Simulation summary

| crystal | space group | case | theory | result | experiment |
|---|---|---|---|---|---|
| Na4WO5 | No. 2 | - | Meep, on r2SCAN+U with the gap of HSE06 | extinction ratio of the wire-grid polariser at a wavelength of 193 nm 28.3 dB; wire-grid transmittance T at λ = 193 nm 28 % | - |
| orthorhombic calcium titanium trioxide | No. 62 | - | HSE | calculated electronic band gap 3.92 eV | band gap 3.51 eV (powder, 295 K, UV-vis) |
| 24R-carborundum | - | - | r²SCAN | r2SCAN λ_ep at a hole doping of 0.05 h⁺/atom 0.28; logarithmic average frequency of the Eliashberg function α²F(ω) from r2SCAN with 0.05 doped holes per atom 60.0 meV; r2SCAN superconducting transition temperature from anisotropic theory with 0.05 holes per atom 0.1 K; r2SCAN-calculated critical temperature for superconductivity at a hole doping level of 0.05 per atom 0.1 K | SiC (phase not stated): superconducting temperature 1.4 K (heavily boron-doped) |
| SrCuPt2O6 | No. 65 | temperature: 300 | Boltzmann equation in r2SCAN+U | mean phonon Γ/ω at 300 K (r2SCAN+U BTE) 0.63 %; κ_C/(κ_P + κ_C) at T = 300 K (r2SCAN+U phonon BTE) 0.53 % | - |